First-principles data

rev-vdW-DF2 run on HgZnAgI5 (space group P1) finished: mean atomic volume = 39.0 A^3/atom
vdW-DF-C09 run on Al3NPAs (space group Imm2), under uniaxial strain of -0.5% in the [010] direction finished: mean atomic volume = 17.4 A^3/atom
r2SCAN meta-GGA run on SrCaICl3 (space group R3m) finished: mean atomic volume = 31.7 A^3/atom
optB88-vdW run on silver gallium ditelluride (space group I-42d) finished: mean atomic volume = 32.3 A^3/atom; vs experiment: volume 29.51 Å³/atom (diffraction)
r2SCAN meta-GGA run on tetragonal lead(II) titanate, under uniaxial strain of -2% in the [100] direction finished: mean atomic volume = 13.3 A^3/atom; vs experiment: unstrained PbTiO3 (P4mm): volume 12.68 Å³/atom (298 K, diffraction)
SevenNet-0 (machine-learned potential) run on TiSn2O6 (space group P-31m) finished: mean atomic volume = 11.7 A^3/atom
PBEsol+D3(BJ) run on CdSiS3 (space group R-3) finished: mean atomic volume = 18.1 A^3/atom
rMS-RPBEl run on AgYSe2 (space group P2/m) finished: mean atomic volume = 26.8 A^3/atom
r2SCAN meta-GGA run on ordered Sc0.5Al0.5N (space group P-4m2), 6 GPa finished: mean atomic volume = 12.0 A^3/atom
PET-OMat-S (machine-learned potential) run on Ti8Mo2NiPd (space group I4/mmm) finished: mean atomic volume = 15.8 A^3/atom
DFT (PBEsol) run on ScGd3O (space group Pm-3m), 4.5 GPa (remark: not the ground state) finished: mean atomic volume = 21.2 A^3/atom
optB88-vdW run on ordered Ba0.5Ca0.5Te (space group R-3m) finished: mean atomic volume = 37.6 A^3/atom
DFT (PBEsol) run on In2Ga2BN5 (space group R3m) finished: mean atomic volume = 11.9 A^3/atom
r2SCAN meta-GGA run on In3AuBa2 (space group Cm) finished: mean atomic volume = 31.1 A^3/atom
DFT (PBEsol) run on BeCdSSe (space group Pmn21) finished: mean atomic volume = 20.4 A^3/atom
SevenNet-l3i5 (machine-learned potential) run on AlZnAuTi (space group F-43m) finished: mean atomic volume = 16.1 A^3/atom
DFT-LDA run on B2 CuPd, under biaxial strain of -1.5% in the (111) plane finished: mean atomic volume = 12.4 A^3/atom; vs experiment: unstrained CuPd (Pm-3m): volume 13.34 Å³/atom (diffraction)
r2SCAN meta-GGA run on zirconium dialuminide (space group P6/mmm) finished: mean atomic volume = 17.9 A^3/atom
HISS run on ZrCdCu2S2Se2 (space group Fmm2) finished: mean atomic volume = 23.1 A^3/atom
DFT (PBEsol) run on Ga4CaO7 (space group C2/c) finished: mean atomic volume = 13.5 A^3/atom; vs experiment: volume 13.36 Å³/atom (diffraction)
HSE06 hybrid DFT run on VMoC (space group I-42d) finished: mean atomic volume = 11.6 A^3/atom
PET-OMat-S (machine-learned potential) run on ordered Hf0.5Zr0.5Mo2 (space group F-43m) finished: mean atomic volume = 18.2 A^3/atom
N12-SX run on Mg2CaNAs (space group P4/mmm) finished: mean atomic volume = 16.8 A^3/atom
r2SCAN meta-GGA run on ordered Ta0.5Nb0.5N (space group Pmm2) finished: mean atomic volume = 10.8 A^3/atom
HSE06 hybrid DFT run on Co3Fe2Ge (space group P-3m1), under uniaxial strain of -3% in the [0001] direction finished: mean atomic volume = 11.5 A^3/atom
r2SCAN meta-GGA run on Zn4ScCa (space group Pmmm), under biaxial strain of -2% in the (001) plane finished: mean atomic volume = 18.3 A^3/atom
r2SCAN meta-GGA run on Sn3GeO8 (space group P-4m2), at 2.5 GPa finished: mean atomic volume = 12.6 A^3/atom
HSE06+D3(BJ) run on SnIrSe4 (space group P-1) finished: mean atomic volume = 21.7 A^3/atom
PET-OMat-S (machine-learned potential) run on scandium sesquiselenide (space group Immm), under uniaxial strain of +1% in the [010] direction finished: mean atomic volume = 24.9 A^3/atom
BEEF-vdW run on RuY2P (space group Amm2) finished: mean atomic volume = 21.0 A^3/atom
r2SCANh run on ordered Cd0.25Hg0.75Te (space group Amm2) finished: mean atomic volume = 36.9 A^3/atom
PET-OMat-S+D3(BJ) (machine-learned potential) run on GaCuI4 (space group I-4) finished: mean atomic volume = 34.6 A^3/atom; vs experiment: volume 35.91 Å³/atom (diffraction)